Calculated properties

NaB₆(110) [Pm-3m, No. 221]; r²SCAN; vacuum work function: 4.7 eV
Fe₄YSi₂(010) [Pnnm, No. 58]; r²SCAN; surface energy γ: 2.0 J/m²
RbGe₃NbO₉(10-14) [P-6c2, No. 188]; r²SCAN; surface energy γ: 1.1 J/m²
TiC₂O₆ [Pa-3, No. 205]; HSE; calculated electronic band gap: 3.8 eV
VCu₃TeS₃ [R3m, No. 160]; r²SCAN; calculated E_g^dir: 1.36 eV; calculated E_g^SOC: 0.88 eV
PrMg4Pd2 [P42/mnm]; r²SCAN; shear modulus of elasticity: 24 GPa; Young's modulus E: 65 GPa
Sc2O3 [R-3], no spin; r2SCAN+rVV10; density ρ: 3.86 g cm⁻³; E_coh: 7.28 eV/atom; vs measured: Sc2O3 (Ia-3): density = 3.864 g/cm³ (powder, given as specific gravity), cohesive energy = 7.03 eV per atom (with the zero-point motion left in, extrapolated to 0 K, from enthalpies of formation and atomisation)
AlSiTe₃ [P-31m, No. 162]; r2SCAN+rVV10; net spin moment: 0.0 μ_B/atom